Calculated properties

formula, symmetry, theory, remark, result, measured
KCrH2F6, C2/c, r²SCAN+U, -, Cr local moment 2.38 μB, -
monoclinic Zn3Rh2Ba2, C2/m, r2SCAN meta-GGA, -, average atomic basin volume of barium from Bader analysis 27.7 Å3; average atomic basin volume of rhodium from Bader analysis 23.7 Å3; average atomic basin volume of zinc from Bader analysis 18.6 Å3, -
trigonal PuPdNiO6, P-31c, r²SCAN+U, -, effective density of states in the valence band at room temperature 5.4e+20 cm⁻³; energy separation to the next valence band of the same spin 0.00 eV; absolute VBM↑–VBM↓ separation 0.87 eV, -
monoclinic CuAl2Se4O12, P2_1/c, HSE06 hybrid DFT, -, max abs(m) in Cu atomic spheres 0.77 μB, -
monoclinic C7H5NSSe, P2_1/c, r²SCAN+rVV10, -, electron effective mass m_n* (density of states) 5.1 m_0; conduction band effective density of states N_c at room temperature 2.9e+20 cm⁻³; energy separation between the two lowest conduction bands 0.00 eV; m_h* 9.1 m_0; DOS effective mass m*_DOS (holes) 11 m_0; effective density of states in the valence band at room temperature 9.1e+20 cm⁻³, -
tetragonal AgNi3Y2Ge4, P-4m2, r2SCAN meta-GGA, -, "ħω_p 4.93 eV; rms band velocity at the Fermi level 6.19 ×10⁵ m/s; ρ·λ 12.8 ×10⁻¹⁶ Ω m²; ω_p,min 4.12 eV; largest intraband plasma frequency 5.29 eV; product of bulk resistivity and mean free path (ρ_0λ) along the optimal axis 10.9 ×10⁻¹⁶ Ω m²", -
orthorhombic AlRh3Mg2, Cmmm, r2SCAN meta-GGA, -, "ħω_p 6.23 eV; rms band velocity at the Fermi level 7.68 ×10⁵ m/s; ρ·λ 9.93 ×10⁻¹⁶ Ω m²; ω_p,min 6.00 eV; largest intraband plasma frequency 6.55 eV; product of bulk resistivity and mean free path (ρ_0λ) along the optimal axis 8.81 ×10⁻¹⁶ Ω m²", -
tetragonal Pd8Y2As, P4/mmm, r2SCAN meta-GGA, -, bulk modulus B_0 143 GPa, -
Nb14MoPd, P4/mmm, r2SCAN meta-GGA, -, 400–700 nm absorption cross section per volume of a sphere in water in the small-particle limit 12 μm²/μm³; 700–1350 nm absorption cross section per volume of a sphere in water in the small-particle limit 3.1 μm²/μm³, -
Ra2TeS, R-3m, r²SCAN+SOC, -, SOC-corrected r2SCAN band gap 1.96 eV, -
monoclinic C6H4N2S3, Cc, r²SCAN+rVV10, -, atomic volume 13 A^3/atom, "volume 12.97 Å³/atom (100 K, diffraction)"
hexagonal Bi3Sc5N, P6_3/mcm, r2SCAN meta-GGA, -, atomic volume 21 A^3/atom, -
monoclinic MnCuP2O7, C2, r²SCAN+U, elastically unstable, C44 7.4 GPa; C55 60.1 GPa; C66 2.5 GPa; C15 26.8 GPa; C25 26.8 GPa; C35 38.7 GPa, -
orthorhombic Sn3Cd3La2, Pmmm, r2SCAN meta-GGA, -, "real permittivity ε′ at 633 nm -15; optical dielectric constant (imaginary part, 633 nm) 18", -
C14H16N2O6Zn, P-1, r²SCAN+rVV10, -, hole mass m_h at 5° off the b-axis 18 m_0; m*_h (10° off [10−1]) 45 m_0, -
orthorhombic In2ZnRh2, Immm, r2SCAN meta-GGA, -, interband part of Im ε(ω) at a photon energy of 3 eV 7.6; interband part of Im ε(ω) at a photon energy of 5 eV 11, -
triclinic CoCuF6, P-1, r²SCAN+U, -, shear elastic modulus 42.3 GPa; elastic modulus (E) 94.2 GPa; lateral contraction ratio ν 0.11; density 4.27 g/cm^3; bulk modulus of elasticity 34.4 GPa; elastic anisotropy index Aᵁ 2.7, -
monoclinic Pu3UCe2N6, C2/m, r2SCAN meta-GGA, -, U local moment 0.83 μB, -
orthorhombic Al3Rh2NiTi2Hf, Amm2, r2SCAN meta-GGA, -, (ρλ)_max (worst transport axis) 177 ×10⁻¹⁶ Ω m², -
Fe5NiIr4, P4/mmm, r2SCAN meta-GGA, -, number of 3d electrons per iron atom in filled states 6.5; Fe 3d-band center vs. E_F (occupied states) -3.85 eV; number of 3d electrons per nickel atom in filled states 8.9; Ni 3d-band center vs. E_F (occupied states) -2.02 eV; number of 5d electrons per iridium atom in filled states 8.1; Ir 5d-band center vs. E_F (occupied states) -3.43 eV, -
orthorhombic MoO5P, Pnma, r²SCAN+U, -, nearest-neighbour P–O distance 1.53 Å; nearest-neighbour Mo–O distance 1.69 Å, -
tetragonal Sn2La5N2, P4/mmm, r²SCAN+rVV10, -, ⟨q_Bader⟩(La) 1.49 e; ⟨q_Bader⟩(Sn) -1.94 e; ⟨q_Bader⟩(N) -1.79 e, -
monoclinic NpAuPb2O8, C2/m, r2SCAN meta-GGA, -, magnetic moment 0.1 μ_B/atom, -
monoclinic AgB2F8, C2/m, r²SCAN+rVV10, -, ⟨q_Bader⟩(Ag) 1.42 e; ⟨q_Bader⟩(B) 2.52 e; ⟨q_Bader⟩(F) -0.81 e, -